First-principles data

Formula	Symmetry	Case	Functional	Remark	Result	measured
Sr2SiO4	Fddd	Sn substituting for Si, 1 in 6	DFT-r2SCAN	-	calculated largest Eg near the Fermi energy 3.975 eV; calculated energy separation between the highest filled and lowest empty states 3.975 eV	-
tetragonal Sr₂H₂BrI	P4mm	Te replacing I (Te_{I}), substitution level 1/8	GW (G0W0@r²SCAN)	-	calculated largest Eg near the Fermi energy 2.994 eV; calculated energy separation between the highest filled and lowest empty states 2.018 eV	-
La6MoO12	R-3	S substituting for O (next to 4 La), 1 in 24	DFT-HSE06	-	calculated largest Eg near the Fermi energy 3.463 eV; calculated energy separation between the highest filled and lowest empty states 3.463 eV	-
CdI2-type HfS₂	-	Au replacing Hf (Au_{Hf}), substitution level 1/9	DD-RSH-CAM	-	calculated largest Eg near the Fermi energy 1.157 eV; calculated energy separation between the highest filled and lowest empty states 1.157 eV; net μ_spin per cell 1 Bohr magnetons; largest on-site spin moment 0.246 Bohr magnetons	undoped HfS2 (1T, CdI2-type, P-3m1): band gap 1.99 eV (300 K, optical absorption)
zinc-blende MgSe	F-43m	Cd substituting for Mg, 1 in 27	DD-r²SCANH	-	calculated largest Eg near the Fermi energy 4.500 eV; calculated energy separation between the highest filled and lowest empty states 4.500 eV	undoped MgSe (zincblende, F-43m): band gap 4.0 eV
B24AuSi7	P1	far pair	DFT-HSE06	-	calculated largest Eg near the Fermi energy 0.374 eV; calculated energy separation between the highest filled and lowest empty states 0.159 eV	-
orthorhombic CdZn₃Se₂Te₂	Pmm2	As replacing Se (As_{Se}) (next to 4 Zn), substitution level 1/8	DFT-HSE06	-	calculated largest Eg near the Fermi energy 1.581 eV; calculated energy separation between the highest filled and lowest empty states 0.000 eV	-
monoclinic KFeSSe	P2	neutral Se vacancy (V_{Se}), 32-atom supercell	DFT-HSE06	-	calculated largest Eg near the Fermi energy 2.256 eV; calculated energy separation between the highest filled and lowest empty states 2.256 eV; net μ_spin per cell 0.000 Bohr magnetons; largest on-site spin moment 3.725 Bohr magnetons	-
Li3BiO4	P2/c	F substituting for O (6-fold site), 6.25% F	DFT-HSE06	-	calculated largest Eg near the Fermi energy 1.662 eV; calculated energy separation between the highest filled and lowest empty states 0.933 eV; net μ_spin per cell 0.998 Bohr magnetons; largest on-site spin moment 0.254 Bohr magnetons	-
orthorhombic Mg₂TiO₄	Pbam	Nb replacing Ti (Nb_{Ti}), substitution level 1/4	DFT-PBEsol	-	calculated largest Eg near the Fermi energy 2.563 eV; calculated energy separation between the highest filled and lowest empty states 0.000 eV	-
monoclinic Mn₄SnO₈	C2/m	neutral Mn vacancy (V_{Mn}) (4-fold site), 26-atom supercell	N12-SX	not the ground state	calculated largest Eg near the Fermi energy 1.597 eV; calculated energy separation between the highest filled and lowest empty states 0.301 eV; net μ_spin per cell 25 Bohr magnetons; largest on-site spin moment 3.934 Bohr magnetons	-
tetragonal GaP	P4₂/mnm	Se replacing P (Se_{P}), substitution level 1/16	DFT (LDA)	-	calculated largest Eg near the Fermi energy 0.926 eV; calculated energy separation between the highest filled and lowest empty states 0.000 eV	undoped GaP (zinc-blende, F-43m): band gap 2.3 eV (indirect)
Sr2NiPoO6	C2/m	-	DFT-HSE06	-	calculated largest Eg near the Fermi energy 0.271 eV; calculated energy separation between the highest filled and lowest empty states 0.271 eV	-
Cd2ZnS2Te	P3m1	neutral Te-on-Cd antisite (site 1 of 4), 36-atom cell	DSH	-	calculated largest Eg near the Fermi energy 1.883 eV; calculated energy separation between the highest filled and lowest empty states 1.883 eV	-
monoclinic Na₂ZnGeO₄	Pc	neutral Zn on the Na site (Zn_{Na}) (site 1 of 2), 32-atom supercell	DFT-HSE06	-	calculated largest Eg near the Fermi energy 3.888 eV; calculated energy separation between the highest filled and lowest empty states 0.000 eV	-
chalcopyrite AgAlSe2	I-42d	Na substituting for Al, 25% Na	DFT-r2SCAN	doubtful: the moment doesn't fit the electron count, so bands are partly filled on this k-mesh	calculated largest Eg near the Fermi energy 1.530 eV; calculated energy separation between the highest filled and lowest empty states 0.000 eV	undoped AgAlSe2 (I-42d): band gap 2.55 eV